Computed values

Q: What does rev-vdW-DF2 give for h-BN (P63/mmc) (+1% uniaxial strain along [11-20])?
A: The c lattice constant is 6.551 Å, the mass per unit volume is 2.288 g cm⁻³, the average nearest-neighbor distance is 1.449 Å, the shortest N–neighbor distance in the first coordination shell is 1.449 Å, the maximum first-shell bond length around nitrogen is 1.457 Å and the average Poisson strain is -0.084 %.
When unstrained BN (graphite-like, P63/mmc) is measured, the density is 2.25 g/cm³ (crystal specific gravity). When unstrained BN (hexagonal (h-BN), P63/mmc) is measured, a = 2.504, c = 6.666 Å.

Task: estimate the PBE+D3(BJ) result for WS2 (P63/mmc, #194) (+3% uniaxial strain along [11-20]).
Answer: c lattice constant 12.09 Å, mass per unit volume 7.724 g cm⁻³, average nearest-neighbor distance 2.399 Å, shortest S–neighbor distance in the first coordination shell 2.399 Å, maximum first-shell bond length around sulfur 2.423 Å and average Poisson strain -0.524 %
Measurements on unstrained WS2 (C7, P63/mmc) find a density of 7.5 g/cm³. Measurements on unstrained WS2 (tungstenite, P63/mmc) find a = 3.154, c = 12.362 Å.

Task: estimate the PBE result for PtAuIn2Ge2 (R-3m, #166) (+0.8% uniaxial strain along [11-20]).
Answer: c lattice constant 23.84 Å, mass per unit volume 9.630 g cm⁻³, average nearest-neighbor distance 2.721 Å, shortest In–neighbor distance in the first coordination shell 2.759 Å, maximum first-shell bond length around indium 3.523 Å and average Poisson strain -0.362 %

Q: What does r2SCAN give for YNi4B (P6/mmm, #191) (+1.2% biaxial strain in the (10-10) plane)?
A: The c lattice constant is 6.965 Å, the mass per unit volume is 7.497 g cm⁻³, the average nearest-neighbor distance is 2.240 Å, the shortest B–neighbor distance in the first coordination shell is 2.026 Å, the maximum first-shell bond length around boron is 2.040 Å and the perpendicular strain ε_⊥ along the (10-10) normal is -0.911 %.

Task: estimate the PBEsol result for KLaTe2 (R-3m, #166) (-2% uniaxial strain along [1-100]).
Answer: c lattice constant 24.34 Å, mass per unit volume 4.829 g cm⁻³, average nearest-neighbor distance 3.266 Å, shortest K–neighbor distance in the first coordination shell 3.493 Å, maximum first-shell bond length around potassium 3.505 Å and average Poisson strain 0.616 %
Experimentally, unstrained KLaTe2 (R-3m) has a = 4.666, c = 24.411 Å (diffraction).

Q: What does PBE+D3(BJ) give for AlGa5N6 (P-6m2, #187) (remark: doubtful)?
A: The c lattice constant is 17.62 Å.

Task: estimate the PBE result for Pb2SnTiO6 (P4mm, #99) (remark: doubtful).
Answer: c lattice constant 4.316 Å

Task: estimate the PBEsol result for VNbO4 (I-4m2, #119) (+0.5% biaxial strain in the (100) plane).
Answer: c lattice constant 9.683 Å, mass per unit volume 4.787 g cm⁻³, average nearest-neighbor distance 1.969 Å, shortest O–neighbor distance in the first coordination shell 1.963 Å, maximum first-shell bond length around oxygen 2.029 Å and perpendicular strain ε_⊥ along the (100) normal -0.461 %